Formula  Space group  Case  Functional  Remark  Result  observed
hcp Co  P6₃/mmc  -  PBE  -  lowest optical phonon at the zone centre (negative if imaginary) 148.9 cm⁻¹  -
Sr₂ZrSnO₆  I4/m  -  AM05  doubtful: it includes the strain energy of another functional's geometry  formation energy -2.92 eV per atom  -
Hg2SeTe  P2  -  PBEsol  -  density 9.096 g/cm³; mean distance to the nearest neighbour 2.647 Å; lattice constant a 7.650 Å; lattice constant b 4.393 Å; lattice constant c 9.904 Å; β of the conventional cell 90.18 °  -
In2NP  P-6m2  -  MACE-MPA-0+D3(BJ) (machine-learned potential)  -  formation energy 0.54 eV per atom  -
KCuCl₃  Pm3̄m  -  PBE  -  formation energy -1.11 eV per atom  KCuCl3 (P21/c): formation enthalpy -667 kJ/mol, or -1.38 eV/atom (single crystal, 298.15 K)
AlGe2TaO6  Fm-3m  at 2 GPa  PBE  -  volume 11.5 Å³ per atom  -
InGa₇Se₈  P3m1  biaxial ε∥ = -1.5%, (0001) plane  PBE+D3(BJ)  -  calculated smallest direct gap 0.946 eV  -
GeSi₂N₄  Pm  -2% [001] uniaxial strain  r²SCAN+D3(BJ)  -  calculated band gap 3.95 eV  -
PtCoO₂  R3̄m  -  vdW-DF  doubtful  density of states within about 0.2 eV of the Fermi level 0.175 states/eV per atom; mean Fermi velocity 5.812 10⁵ m/s  -
cubic BaTiO3  Pm-3m  +1% biaxial strain in the (001) plane  LDA  -  energy relative to the unstrained cell 2.734 meV/atom; mean in-plane stress, positive in tension 3.636 GPa  -
WSe₃  P4/mbm  under biaxial strain of +1.5% in the (001) plane, other dimensions fixed  PBE+D3(BJ)  -  calculated smallest direct gap 0.474 eV  -
rock-salt ZrN  Fm-3m  -0.8% uniaxial strain along [110]  SevenNet-l3i5 (machine-learned potential)  -  volume 12.2 Å³ per atom  unstrained ZrN (Fm-3m): volume 11.99 Å³/atom (diffraction)
EuAg3Hg2  Cmmm  -  PBEsol  -  calculated band gap 0.00 eV  -
TaNbO₅  Pm  -1.5% [001] uniaxial strain  PBE  -  volume 14.0 Å³ per atom  -
W₃MoSe₈  Imm2  biaxial ε∥ = -0.8%, (010) plane  PBE+D3(BJ)  -  energy relative to the unstrained cell 1.936 meV/atom; mean in-plane stress, positive in tension -1.896 GPa  -
MgZnO2  Cm  +4.5% uniaxial strain along [001]  PW91  -  calculated band gap 1.86 eV  Mg0.5Zn0.5O (alloy): band gap 4.5 eV (film, metastable solid solution)
cubic Rb₂MnF₆  -  -  PBEsol  -  lattice constant a 8.464 Å; density 3.724 g/cm³; mean distance to the nearest neighbour 2.085 Å  a = 8.476 Å (powder, Debye-Scherrer X-ray diffraction), density 3.7 g/cm³ (cubic, K2PtCl6 type, flotation)
BaPbSn₂O₆  Amm2  -  PBEsol  -  lowest optical phonon at the zone centre (negative if imaginary) -36.88 cm⁻¹; mean electronic relative permittivity 5.307; long-wavelength refractive index (mean over directions) 2.304  -
ScTeCl  -  sheet  r2SCAN  -  lowest optical phonon at the zone centre (negative if imaginary) 125.5 cm⁻¹  -
Ga₅AlP₆  P3m1  biaxial ε∥ = -1%, (0001) plane  HSE06@PBE  -  calculated smallest direct gap 2.324 eV  -
PbGe7  Pmm2  -  GFN1-xTB (tight binding)  -  lowest optical phonon at the zone centre (negative if imaginary) 32.21 cm⁻¹  -
LuVAg  Fmm2  -  MACE-MPA-0 (machine-learned potential)  doubtful: it relaxed to a cell whose proportions differ from the given one's by over 8%  shear modulus (Hill average) 32.88 GPa; Young's modulus (Hill average) 85.82 GPa; highest zone-centre vibration of the computed cell 174.8 cm⁻¹; Poisson's ratio (Hill average) 0.305; longitudinal speed of sound in a polycrystal 3.567 km/s; transverse speed of sound in a polycrystal 1.889 km/s  -
cubic perovskite SrCoO3  Pm-3m  spins ferromagnetic  PBEsol  -  density of states within about 0.4 eV of the Fermi level 0.694 states/eV per atom; spin polarisation near the Fermi level -71.47 %; largest spin moment on one atom 1.843 μB  SrCoO3 (cubic perovskite, Pm-3m): ordered moment 2.5 μB (single crystal, for Co, high-pressure synthesis)
Tb3Fe4Si4  Immm  -  PBE  -  formation energy -0.54 eV per atom  -
Tl3SbTe3  R3m  -  MACE-MPA-0 (machine-learned potential)  doubtful: it relaxed to a cell whose proportions differ from the given one's by over 8%  shear modulus (Hill average) 4.72 GPa; Young's modulus (Hill average) 12.65 GPa; elastic constant C11 18.91 GPa; elastic constant C12 8.80 GPa; elastic constant C13 10.62 GPa; elastic constant C33 21.72 GPa  -
Pb₂ZrSnO₆  P4/mmm  at 16 GPa  TPSS  -  electron effective mass 0.26 electron masses  -
AuAg₂Bi₂  Cmce  biaxial ε∥ = -1.2%, (100) plane  r2SCAN  -  calculated band gap 0.00 eV  -
SrAl₂HfO₆  I4̄2m  -  MS2  doubtful: it includes the strain energy of another functional's geometry  formation energy -3.06 eV per atom  -
MnPdPtCo  P4mm  -  PBEsol  doubtful: it relaxed to a cell whose proportions differ from the given one's by over 8%  formation energy -0.01 eV per atom  -
InGa₃Al₂N₆  Cm  biaxial ε∥ = +2%, (001) plane  PBE  -  lattice constant a 12.21 Å; lattice constant b 3.304 Å; lattice constant c 7.612 Å; density 5.184 g/cm³; mean distance to the nearest neighbour 1.954 Å; shortest distance from Ga to its first shell of neighbours 1.942 Å  -
SnSi₁₁  C2  -  GFN1-xTB (tight binding)  without LO-TO splitting  highest zone-center phonon 460 cm⁻¹  -
Fe₁₂As₃P₄  P6̄  -  PBE  -  lattice constant a 8.527 Å; lattice constant c 3.514 Å  -